| Compound | Symmetry | Case | Functional | Remark | Highest-frequency Γ mode without LO–TO splitting [1/cm] | experimental value |
|---|---|---|---|---|---|---|
| Mn2Co | #164 | - | DFT-PBEsol | doubtful; without LO-TO splitting | 290 | - |
| CsLiSe | #129 | - | DFT-PBEsol | without LO-TO splitting | 347 | - |
| Ga5PN3Sb | #44 | - | DFT (r2SCAN) | without LO-TO splitting | 552 | - |
| Sc3In2AgSe8 | #160 | - | DFT (r2SCAN) | without LO-TO splitting | 291 | - |
| PdCo8 | #139 | +1% (001) biaxial strain | SevenNet-0 (machine-learned potential) | without LO-TO splitting | 260 | - |
| SrNa6F8 | #148 | fixed SrAg6F8 cell | DFT-PBEsol | doubtful: it relaxed to a cell whose proportions differ from the given one's by over 8%; without LO-TO splitting | 351 | - |
| Sc2Co3Ga | #166 | P = 2.5 GPa | DFT (r2SCAN) | without LO-TO splitting | 353 | - |
| Li4BaP2 | R-3m | - | PET-OMAD-S (machine-learned potential) | without LO-TO splitting | 427 | - |
| MoNi5 | #189 | - | DFT (r2SCAN) | without LO-TO splitting | 295 | - |
| BeHg3S2Se2 | #42 | +1% (001) biaxial strain | SevenNet-0+D3(BJ) (machine-learned potential) | without LO-TO splitting | 498 | - |
| VAu | #65 | - | PET-OMAD-S (machine-learned potential) | without LO-TO splitting | 289 | - |
| PtSnSeS2 | #12 | - | rVV10 | without LO-TO splitting | 346 | - |
| gadolinium(III) arsenate (GdAsO4) | #141 | - | SevenNet-l3i5 (machine-learned potential) | without LO-TO splitting | 829 | highest zone-centre phonon 887 cm⁻¹ (polarised Raman) |
| ordered Mg0.25Hg0.25Zn0.5Te | #156 | -1% (0001) biaxial strain | PET-OMat-S (machine-learned potential) | without LO-TO splitting | 265 | - |
| barium silicide (BaSi2) | #191 | +0.5% [11-20] uniaxial strain | DFT-PBEsol | without LO-TO splitting | 437 | BaSi2 (orthorhombic, Pnma): highest zone-centre phonon 486 cm⁻¹ (film, Raman microscopy) |
| In6P3AsSb2 | #156 | -1.5% [1-100] uniaxial strain | DFT (r2SCAN) | without LO-TO splitting | 320 | - |
| Sr2Cd3O5 | #71 | fixed Sr2Zn3O5 cell | PET-OMat-S (machine-learned potential) | without LO-TO splitting | 771 | - |
| orthorhombic platinum monogermanide | - | +1.5% (100) biaxial strain, out-of-plane dimension fixed | DFT (r2SCAN) | without LO-TO splitting | 242 | - |
| ordered Rb0.5Cs0.5O3 | #65 | - | MACE-MPA-0 (machine-learned potential) | doubtful: it relaxed to a cell whose proportions differ from the given one's by over 8%; without LO-TO splitting | 1245 | - |
| Li2SiSSe2 | #36 | fixed Li2GeSSe2 cell | PET-OMAD-S (machine-learned potential) | without LO-TO splitting | 468 | - |
| Zr3C2N | P-3m1 | - | hybrid DFT (HSE06) | without LO-TO splitting | 648 | - |
| Hg7Se6Te | #160 | P = 0.5 GPa | SevenNet-0+D3(BJ) (machine-learned potential) | without LO-TO splitting | 174 | - |
| PbSi2Ge3 | #156 | - | DFT (LDA) | without LO-TO splitting | 385 | - |
| NaRhSSe | #160 | - | PET-OMAD-S (machine-learned potential) | without LO-TO splitting | 316 | - |